Computed values

formula  symmetry  case  measured  functional  remark  result
rhombohedral ordered In0.2Ga0.8P0.2As0.8  No. 160  -  -  PET-OMat-S+D3(BJ) (machine-learned potential)  without LO-TO splitting  top zone-centre optical mode 354 cm^-1
Hg2Zn3Se4Te  R3m  -  -  Stillinger-Weber (force field)  -  c44 21.15 GPa; ν_H 0.325; longitudinal wave speed c_L in a polycrystal 3.821 km/s; speed of sound (shear waves, polycrystal) 1.944 km/s; θ_D from elastic constants 219.1 K
YCu4Si2  I4/mmm  -  -  HSE03  -  calculated VBM–CBM gap 0.00 eV
hexagonal ZnS  -  shear strain of +2.25% between the [0001] and [1-100] directions  unstrained ZnS (F-43m): highest zone-centre phonon = 277.5 cm⁻¹ (16 K, Raman scattering)  PBEsol+U  without LO-TO splitting  top zone-centre optical mode 336 cm^-1
orthorhombic Cs4AgI3  No. 65  P = 4 GPa  -  DFT (PBEsol)  -  wavenumber of the lowest-lying optical phonon at the Brillouin zone centre (negative if imaginary) -32.81 cm^-1; ε_∞ (isotropic average) 4.302; n_∞ (orientational average) 2.074
hexagonal Ti4SbN2S  No. 187  with the lattice vectors of Ti4AsN2S  -  optB88-vdW  -  DOS near E_F (about ±0.2 eV) 0.404 states/eV per atom
cubic NiCuTe  No. 216  P = 10 GPa  -  DFT (r2SCAN)  without LO-TO splitting  top zone-centre optical mode 254 cm^-1
InPOTeSe2  P1  -  -  hybrid DFT (HSE06)  -  wavenumber of the lowest-lying optical phonon at the Brillouin zone centre (negative if imaginary) 36.93 cm^-1
Mg2CdZnTe4  Amm2  -  -  DFT (LDA)  -  orientationally averaged effective hole mass (harmonic average) 0.328 m_0
cubic AlN  No. 216  -  AlN (F-43m): highest zone-centre phonon = 646 cm⁻¹ (film, infrared spectroscopic ellipsometry)  DFT (PBEsol)  without LO-TO splitting  top zone-centre optical mode 651 cm^-1
FeCo2Sn4  I4/mmm  -  -  BEEF-vdW  -  formation energy per atom 0.21 eV atom⁻¹
orthorhombic PbSnSeTe  No. 38  (010) plane strained biaxially by +2%  -  r2SCAN+rVV10  -  distance from Se to its farthest first-shell neighbor 2.687 angstrom; strain component in the direction normal to (010) -1.253 %